DFT results

GGA-PBEsol run on A15 V3Ir finished: volume = 13.2 Å³ per atom [lab value: volume 13.70 Å³/atom (diffraction)]
GGA-PBE run on Ag3PO4 (P-43n) finished: volume = 14.2 Å³ per atom [lab value: volume 13.68 Å³/atom (diffraction)]
HSE06+D3 run on rhombohedral KIO3 (R3m) finished: volume = 17.0 Å³ per atom [lab value: KIO3 (P1): volume 17.78 Å³/atom (diffraction)]
r2SCAN, at 300 K with vibrations run on GdAl2 (Fd-3m, cubic) finished: volume = 20.7 Å³ per atom
PBEsol, at 300 K with vibrations, on the crystal relaxed again in that run on Ni2SiO4 spinel finished: volume = 9.3 Å³ per atom [lab value: volume 9.30 Å³/atom (293 K, diffraction)]
HSE06+D3 run on La3Te4 (I-43d) finished: volume = 30.1 Å³ per atom [lab value: volume 31.79 Å³/atom (diffraction)]
revPBE+D3 run on Cs2Hg3I8 (Cm, monoclinic) (remark: it relaxed far from the starting structure) finished: volume = 44.5 Å³ per atom [lab value: volume 45.23 Å³/atom (294 K, diffraction)]
optB86b-vdW run on Heusler Pd2HfAl (Fm-3m) finished: volume = 16.3 Å³ per atom
GGA-PBE run on trigonal SrGe2 finished: volume = 26.0 Å³ per atom [lab value: volume 25.11 Å³/atom (diffraction)]
PBE+D3 run on γ-Ag2WO4 (Fd-3m) (remark: D3 may have made this false) finished: volume = 14.7 Å³ per atom
revTPSS run on RbPb2Br5 (I4/mcm) finished: volume = 33.6 Å³ per atom [lab value: volume 32.05 Å³/atom (diffraction)]
vdW-DF-cx run on BiPS4 (Ibca, orthorhombic) finished: volume = 23.3 Å³ per atom [lab value: volume 24.13 Å³/atom (diffraction)]
RPBE run on PbO-type FeSe finished: volume = 28.0 Å³ per atom [lab value: volume 19.65 Å³/atom (293 K, diffraction)]
B3LYP run on A15 Nb3Sn (Pm-3n, cubic) finished: volume = 19.1 Å³ per atom [lab value: volume 18.42 Å³/atom (diffraction)]
r²SCAN run on orthoferrite YbFeO3 finished: volume = 10.9 Å³ per atom [lab value: volume 11.01 Å³/atom (diffraction)]
PBE0 run on cubic VO finished: volume = 9.9 Å³ per atom [lab value: volume 8.57 Å³/atom (diffraction)]